DFT results

CAM-B3LYP+SOC gives Ga2NP [P-4m2, No. 115] a computed smallest direct gap of 4.090 eV. r2SCAN+SOC gives Sr4Ir2Pt2CN3 [Fmmm, No. 69] a formation energy of -0.69 eV per atom. MACE-MPA-0 (machine-learned potential) predicts that CuHg2GaTe4 [Cm] has a shear modulus (Hill average) of 15.28 GPa, a Young's modulus (Hill average) of 40.36 GPa, a Poisson's ratio (Hill average) of 0.321, a longitudinal speed of sound in a polycrystal of 2.954 km/s, a transverse speed of sound in a polycrystal of 1.518 km/s and an elastic Debye temperature of 158.3 K. PET-OMat-S (machine-learned potential) gives Pt2Au [I4/mmm] a formation energy of 0.03 eV per atom. SOGGA predicts that Sc2SbTe [R-3m, No. 166] has a density of states within about 0.2 eV of the Fermi level of 0.489 states/eV per atom, a mean Fermi velocity of 5.211 10⁵ m/s, a Drude plasma energy (mean over directions) of 4.356 eV, a Drude plasma energy (in the basal plane) of 4.425 eV, a Drude plasma energy (along c) of 4.215 eV and a resistivity times mean free path, ρλ (mean over directions) of 15.92 10⁻¹⁶ Ω m². r2SCAN meta-GGA predicts that MgHfCu2Ga2 [P-3m1, No. 164] has a volume of 15.9 Å³ per atom. r2SCAN+rVV10 gives YCuOSe [P4/nmm] an electron effective mass of 0.28 electron masses. r2SCAN meta-GGA predicts that SnCSi6 [Cm, No. 8] has a density of states within about 0.4 eV of the Fermi level of 0.128 states/eV per atom and a highest zone-centre vibration of the computed cell of 716.6 cm⁻¹. WC gives Al3BP3As [Pmm2, No. 25] (-1% isotropic strain within the (001) plane) a computed smallest direct gap of 0.691 eV. DFT (PBEsol) gives Ba2LuPO6 [Fm-3m] a computed band gap of 4.50 eV. SevenNet-l3i5 (machine-learned potential) predicts that Mg2Sc2Zr [I4/mmm, No. 139] (remark: doubtful: it relaxed to a cell whose proportions differ from the given one's by over 8%) has a volume of 24.4 Å³ per atom. evGW@r2SCAN gives Sr4SbCl5 [Immm] (on the lattice of Ba4SbCl5) a computed smallest direct gap of 3.539 eV. HLE17 gives TlInSeCl6 [I-4, No. 82] a computed smallest direct gap of 2.497 eV. r2SCAN meta-GGA gives A15 Cr3Pt [Pm-3n] (at 3 GPa) a lowest optical phonon at the zone centre (negative if imaginary) of 83.38 cm⁻¹. MACE-MPA-0 (machine-learned potential) predicts that Au3AgNi2 [P4/mmm] has a bulk modulus of 132 GPa. optB86b-vdW+SOC gives L21 MnRu2Sb a density of states within about 0.2 eV of the Fermi level of 0.663 states/eV per atom, a largest spin moment on one atom of 3.438 μB and a largest orbital moment on one atom, in size of 0.036 μB. Experiment gives it an ordered moment of 4.4 μB (for Mn, neutron diffraction). HSE06 hybrid DFT predicts that D022 TaPd3 [I4/mmm, No. 139] has a density of states within about 0.2 eV of the Fermi level of 0.273 states/eV per atom and a mean Fermi velocity of 6.835 10⁵ m/s. HSE06 hybrid DFT gives NaMg2Cd2P3 [R-3m, No. 166] a lowest optical phonon at the zone centre (negative if imaginary) of 53.59 cm⁻¹. PET-OMat-S (machine-learned potential) predicts that Ga4N3Sb [Pm] has a formation energy of -0.08 eV per atom. PET-OMat-S (machine-learned potential) predicts that Ba2FeO2F2 [I4/mmm] has a bulk modulus of 71 GPa. HSE06+D3 gives AuC2N3 [Cmcm, No. 63] (-1.2% isotropic strain within the (001) plane) a longest distance from Au to its first shell of neighbours of 1.955 Å and a strain normal to the (001) plane of 0.228 %. DFT (PBEsol) gives Ba2AlNbO6 [Fm-3m] (-2.4% uniaxial strain along [111]) an energy relative to the unstrained cell of 7.205 meV/atom and a uniaxial stress, positive in tension of -7.780 GPa. HSE06 hybrid DFT gives HfSn5Se12 [C2, No. 5] (remark: doubtful: it relaxed to a cell whose proportions differ from the given one's by over 8%) a volume of 37.4 Å³ per atom. r2SCAN meta-GGA predicts that ordered CoPSe0.25S0.75 [R3, No. 146] (+2.4% isotropic strain within the (10-10) plane) has a lowest optical phonon at the zone centre (negative if imaginary) of 180.8 cm⁻¹, a mean electronic relative permittivity of 18.09 and a long-wavelength refractive index (mean over directions) of 4.253.